How well do first-principles methods describe CuIr2S4 (I41/amd)?

Lattice constant a. Calculations give 7.023 Å with GGA-PBE. Experiment gives 6.864 Å (10 K, diffraction).

Lattice constant c. Calculations give 9.932 Å with GGA-PBE. In the lab it is 10.026 Å (10 K, diffraction).